compound, symmetry, case, method, result, lab value
chalcopyrite MgSiP₂, I-42d, [110] axis strained uniaxially by -4.5%, HSE, lattice constant a 5.587 Å; c-axis length 10.48 Å; calculated density 2.325 g cm⁻³; average nearest-neighbor distance 2.302 Å; shortest bond length from Si to its first coordination sphere 2.235 Å; distance from Si to its farthest first-shell neighbor 2.249 Å, "unstrained MgSiP2 (chalcopyrite, I-42d): a = 5.72, c = 10.12 Å (298 K), density = 2.3 g/cm³ (298 K, X-ray)"
Ga₂MgSe₃Te, P1, ordered P1 structure with 50% unlike-atom pairs, HSE, lattice constant a 5.839 Å; b 5.948 Å; c-axis length 6.821 Å; calculated density 4.570 g cm⁻³; average nearest-neighbor distance 2.477 Å, -
Mn3Sn2, Pnma, -, GGA-PBEsol, lattice constant a 7.257 Å; b 5.276 Å; c-axis length 8.252 Å; calculated density 8.455 g cm⁻³; average nearest-neighbor distance 2.560 Å; shortest bond length from Sn to its first coordination sphere 2.579 Å, "a = 7.555, b = 5.499, c = 8.584 Å (X-ray powder diffraction, on the paper's own axes)"
Cr₂NbSe₅S, Cm, [010] axis strained uniaxially by -0.5%, rev-vdW-DF2, lattice constant a 13.20 Å; b 3.453 Å; c-axis length 8.269 Å; calculated density 5.751 g cm⁻³; average nearest-neighbor distance 2.443 Å; shortest bond length from Se to its first coordination sphere 2.465 Å, -
Ta₄SeS₁₁, Pm, "biaxial ε∥ = -2%, (010) plane", r²SCAN+D3(BJ), lattice constant a 9.279 Å; b 3.414 Å; c-axis length 9.625 Å; calculated density 6.579 g cm⁻³; average nearest-neighbor distance 2.454 Å; shortest bond length from Se to its first coordination sphere 2.411 Å, -
wadsleyite (Mg₂SiO₄), -, -, r²SCAN, lattice constant a 5.694 Å; b 11.43 Å; c-axis length 8.232 Å; calculated density 3.489 g cm⁻³; average nearest-neighbor distance 1.780 Å; shortest bond length from O to its first coordination sphere 1.636 Å, "a = 5.7, b = 11.438, c = 8.257 Å (diffraction, on the paper's own axes), density = 3.44 g/cm³ (β, polycrystal, 298 K, hot-pressed specimen)"
Y₆As₂SbBi₃, C2/m, under an applied pressure of 4 GPa, r²SCAN, lattice constant a 18.59 Å; b 4.247 Å; c-axis length 8.552 Å; calculated density 7.248 g cm⁻³; average nearest-neighbor distance 2.945 Å; shortest bond length from Sb to its first coordination sphere 3.000 Å, -
Al₄Mg₄CaSrN₈, P1, -, GGA-PBEsol, lattice constant a 5.989 Å; b 6.002 Å; c-axis length 6.574 Å; calculated density 3.379 g cm⁻³; average nearest-neighbor distance 2.000 Å, -
PtNiCo₂Hf₄, Pm, under an applied pressure of 20 GPa, r²SCAN, lattice constant a 5.065 Å; b 4.041 Å; c-axis length 6.157 Å; calculated density 15.12 g cm⁻³; average nearest-neighbor distance 2.562 Å; shortest bond length from Ni to its first coordination sphere 2.586 Å, -
V₂Nb₅, I4/mmm, "biaxial ε∥ = -3.6%, (001) plane", r²SCAN, lattice constant a 3.109 Å; c-axis length 23.40 Å; calculated density 8.315 g cm⁻³; average nearest-neighbor distance 2.730 Å; shortest bond length from V to its first coordination sphere 2.611 Å; distance from V to its farthest first-shell neighbor 3.394 Å, -
In₂Au₃PdCa₂, P3m1, "biaxial ε∥ = +1%, (0001) plane", r²SCAN, lattice constant a 4.740 Å; c-axis length 9.060 Å; calculated density 9.488 g cm⁻³; average nearest-neighbor distance 2.881 Å; shortest bond length from Pd to its first coordination sphere 2.795 Å; distance from Pd to its farthest first-shell neighbor 3.150 Å, -
CdMgSSe, R3m, [0001] axis strained uniaxially by +0.75%, HSE, lattice constant a 4.172 Å; c-axis length 41.24 Å; calculated density 3.971 g cm⁻³; average nearest-neighbor distance 2.533 Å; shortest bond length from Mg to its first coordination sphere 2.455 Å; distance from Mg to its farthest first-shell neighbor 2.583 Å, -
GeSi₃C₃Sn, P3m1, [0001] axis strained uniaxially by -2%, r²SCAN, lattice constant a 3.392 Å; c-axis length 22.31 Å; calculated density 4.655 g cm⁻³; average nearest-neighbor distance 1.980 Å; shortest bond length from Sn to its first coordination sphere 2.110 Å; distance from Sn to its farthest first-shell neighbor 2.187 Å, -
smithsonite (ZnCO₃), R-3c, -, GGA-PBEsol, lattice constant a 4.665 Å; c-axis length 14.88 Å; calculated density 4.454 g cm⁻³; average nearest-neighbor distance 1.456 Å, "a = 4.653 Å (smithsonite), density = 4.4 g/cm³ (smithsonite)"
Ac₄SiGeI₄, P2/m, "biaxial ε∥ = +1.2%, (001) plane", rev-vdW-DF2, lattice constant a 8.101 Å; b 4.686 Å; c-axis length 11.19 Å; calculated density 6.106 g cm⁻³; average nearest-neighbor distance 3.284 Å; shortest bond length from Ac to its first coordination sphere 3.195 Å, -
Kr, Fm-3m, under an applied pressure of 8 GPa, HSE06+D3, lattice constant a 4.879 Å; calculated density 4.792 g cm⁻³; average nearest-neighbor distance 3.450 Å; shortest bond length from Kr to its first coordination sphere 3.450 Å; distance from Kr to its farthest first-shell neighbor 3.450 Å; relative volume variation -46.80 %, "Kr (fcc, Fm-3m) at ambient pressure: a = 5.69 Å; Kr (solid, Fm-3m) at ambient pressure: density = 3000 kg/m³ (solid at low temperature)"
TiW5Ge2, P-4m2, at 12 GPa, r²SCAN, lattice constant a 4.925 Å; c-axis length 4.829 Å; calculated density 15.77 g cm⁻³; average nearest-neighbor distance 2.505 Å; mean first-shell distance at the W site 2.827 Å, -
BiIn, P-6m2, [0001] axis strained uniaxially by -1%, r²SCAN, lattice constant a 3.409 Å; calculated density 9.081 g cm⁻³; average nearest-neighbor distance 3.409 Å; shortest bond length from In to its first coordination sphere 3.409 Å; average lateral strain 0.391 %, -
InTlIr₄U₄, P4/m, "biaxial ε∥ = +2.25%, (001) plane", GGA-PBEsol, lattice constant a 7.824 Å; c-axis length 3.336 Å; calculated density 16.59 g cm⁻³; average nearest-neighbor distance 2.832 Å; shortest bond length from In to its first coordination sphere 3.023 Å; distance from In to its farthest first-shell neighbor 3.347 Å, -
C4H2N2O4, P21/c, at 4.5 GPa, rVV10, lattice constant a 4.818 Å; b 8.414 Å; c-axis length 6.155 Å; calculated density 2.278 g cm⁻³; average nearest-neighbor distance 1.164 Å, -
CaCuO2, P21/m, at 4 GPa, r²SCAN, lattice constant a 3.424 Å; b 4.371 Å; c-axis length 6.632 Å; calculated density 4.735 g cm⁻³; average nearest-neighbor distance 1.947 Å; shortest bond length from Cu to its first coordination sphere 1.844 Å, -
Ga₂PbPt₂, P6₃/mmc, -, r²SCAN, lattice constant a 4.106 Å; c-axis length 13.29 Å; calculated density 12.61 g cm⁻³; average nearest-neighbor distance 2.602 Å, -
Ga₄In₃P₄As₃, R3m, -, r²SCAN, lattice constant a 4.054 Å; c-axis length 69.82 Å; calculated density 4.872 g cm⁻³; average nearest-neighbor distance 2.445 Å, -
ZrIn₂Cl₆, P-31m, -, r²SCAN+rVV10, lattice constant a 7.522 Å; c-axis length 5.801 Å; calculated density 3.116 g cm⁻³; average nearest-neighbor distance 2.621 Å; shortest bond length from Zr to its first coordination sphere 2.481 Å; distance from Zr to its farthest first-shell neighbor 2.481 Å, -
HfTl₂MgTe₄, I-42m, -, r²SCAN, lattice constant a 8.756 Å; c-axis length 7.142 Å; calculated density 6.805 g cm⁻³; average nearest-neighbor distance 2.957 Å, -
Zn₂Cd₂Se₃Te, C2, -, GGA-PBEsol, lattice constant a 13.20 Å; b 5.985 Å; c-axis length 5.993 Å; calculated density 5.643 g cm⁻³; average nearest-neighbor distance 2.517 Å; angle between the a and c axes of the conventional cell 116.5 °, -
HfZr2TiN4, C2, -, GGA-PBEsol, lattice constant a 6.321 Å; b 12.63 Å; c-axis length 5.472 Å; calculated density 8.656 g cm⁻³; average nearest-neighbor distance 2.199 Å; angle between the a and c axes of the conventional cell 125.2 °, -
Pd₂CrO₆, C2/m, spin polarization neglected, r²SCAN+rVV10, lattice constant a 12.14 Å; b 3.007 Å; c-axis length 5.512 Å; calculated density 5.986 g cm⁻³; average nearest-neighbor distance 1.941 Å, -
Al₂CrTa₃C₂, P3m1, -, GGA-PBEsol, lattice constant a 3.027 Å; c-axis length 13.45 Å; calculated density 10.46 g cm⁻³; average nearest-neighbor distance 2.260 Å, -
TiCoScSi₂, C2/m, "biaxial ε∥ = +3%, (100) plane", r²SCAN, lattice constant a 9.470 Å; b 4.005 Å; c-axis length 9.463 Å; calculated density 4.483 g cm⁻³; average nearest-neighbor distance 2.450 Å; shortest bond length from Co to its first coordination sphere 2.253 Å, -
AuGd₂As₃, Pnma, -, PBE+U, lattice constant a 8.076 Å; b 4.210 Å; c-axis length 16.27 Å, -
AuCl₃, P2₁/c, -, r²SCAN+D3(BJ), lattice constant a 6.457 Å; b 10.98 Å; c-axis length 6.326 Å; calculated density 4.865 g cm⁻³; average nearest-neighbor distance 2.283 Å; angle between the a and c axes of the conventional cell 112.5 °, "a = 6.57, b = 11.04, c = 6.44 Å (X-ray cell quoted from Acta Cryst. 11, on the paper's own axes), density = 4.67 g/cm³"